First-principles data

According to DFT-HSE06, ordered Ge0.625Si0.375 (space group Pm) (+1.2% (001) biaxial strain) has a calculated smallest direct gap of 0.766 eV.
At the HISS level, Ga4Al3P4As3 (space group R3m) shows a calculated smallest direct gap of 2.436 eV.
According to DFT-PBEsol, CsLiGeF6 (space group P312) has a calculated smallest direct gap of 6.247 eV.
According to SCAN0, Al6P3As2Sb (space group P3m1) has a calculated smallest direct gap of 2.090 eV.
At the LC-ωPBE level, KMg4Sb3 (space group P4/mmm) shows a calculated smallest direct gap of 5.498 eV.
According to DFT-r2SCAN, SnSi2 (space group I-4m2) (fixed GeSi2 cell) (remark: doubtful: the gap is so narrow that the bands may be crossed or inverted) has a calculated smallest direct gap of 0.231 eV.
At the DD-r2SCANH level, Na2Mg2AsSb (space group P4mm) shows a calculated smallest direct gap of 1.750 eV.
At the DFT-HSE06 level, CuAgHgSiSeTe3 (space group P1) shows a calculated smallest direct gap of 0.813 eV and a hole mass (harmonic mean over directions) of 0.223 m_e.
At the WC level, AlIn2GaO6 (space group P-6m2) (fixed ScIn2GaO6 cell) shows a calculated smallest direct gap of 1.501 eV.
According to HSE06+D3, Se (space group Cmcm) has a calculated smallest direct gap of 1.634 eV. As measured, Se (P3221) has a smallest direct gap of 1.95 eV (at an unstated temperature).
At the DFT-HSE06 level, InGaZnO4 (space group R3m) (under an applied pressure of 5 GPa) shows a calculated smallest direct gap of 3.141 eV. Experimentally, InGaZnO4 (R-3m) at ambient pressure has a band gap of 3.27 eV (powder, optical gap).
At the M06 level, LiNbO3-type MgSiO3 (under an applied pressure of 6 GPa) shows a calculated smallest direct gap of 8.963 eV. In experiments on MgSiO3 (enstatite, Pbca) at ambient pressure, the band gap is 8.8 eV (300 K, normal-incidence specular reflectance).
At the DFT-HSE06 level, ordered AlAs0.25Sb0.75 (space group I-42m) shows a calculated smallest direct gap of 1.675 eV.
At the SOGGA11-X level, CaAl2Se4 (space group Cccm) shows a calculated smallest direct gap of 5.663 eV.
At the WC level, Cs2MgH4 (space group I4/mmm) shows a calculated smallest direct gap of 3.173 eV.
At the DFT (LDA) level, TiSi3C4 (space group P3m1) (+2.4% [1-100] uniaxial strain) shows a calculated smallest direct gap of 1.327 eV.
According to M08-SO, CdZnIn4O8 (space group R3m) (-0.8% biaxial strain in the (0001) plane) has a calculated smallest direct gap of 4.849 eV.
According to DFT-PBEsol, GaAl2P2As (space group Imm2) has a calculated smallest direct gap of 1.516 eV.
According to r2SCAN+rVV10, In5GaP4As2 (space group P3m1) has a calculated smallest direct gap of 0.435 eV.
At the DSH level, CsKSe (space group P4/nmm) shows a calculated smallest direct gap of 3.945 eV.
According to DD-RSH-CAM, RbSrSb (space group P4/nmm) (fixed RbSrAs cell) has a calculated smallest direct gap of 2.489 eV.
At the vdW-DF-cx level, SrSc2ZrO6 (space group P-3m1) shows a calculated smallest direct gap of 3.273 eV.
At the MVS level, α-MgSO4 (under an applied pressure of 7.5 GPa) shows a calculated smallest direct gap of 7.736 eV.
At the DFT-HSE06 level, LiCuGa2O4 (space group P-6m2) shows a calculated smallest direct gap of 3.554 eV and a hole mass (harmonic mean over directions) of 3.302 m_e.
At the DFT-HSE06 level, Mg2CdZnO4 (space group P-4m2) (+1% (001) biaxial strain) shows a calculated smallest direct gap of 2.919 eV.
According to DFT-PBEsol, BaPb2SnTe4 (space group P2/m) has a calculated smallest direct gap of 0.655 eV.
At the DFT-r2SCAN level, CdHg3ZnSe5 (space group Imm2) (under an applied pressure of 4 GPa) (remark: doubtful: the gap is so narrow that the bands may be crossed or inverted) shows a calculated smallest direct gap of 0.141 eV.
According to B3PW91, Sr2HgO2Cl2 (space group C2/m) (-0.5% biaxial strain in the (001) plane) has a calculated smallest direct gap of 5.662 eV.
At the HSE03 level, InTaO4 (space group C2/m) (fixed InVO4 cell) shows a calculated smallest direct gap of 5.287 eV.
At the DD-RSH-CAM+SOC level, Ba3P2O2Se6 (space group P-3m1) ((0001)-plane biaxial strain: +1.5%, cell clamped out of plane) shows a calculated smallest direct gap of 2.696 eV.
According to DFT-r2SCAN, CuBOSe (space group Cc) (under an applied pressure of 6 GPa) has a calculated smallest direct gap of 1.678 eV.
At the DFT-HSE06 level, Y2Sc3N5 (space group R3m) shows a calculated smallest direct gap of 3.409 eV.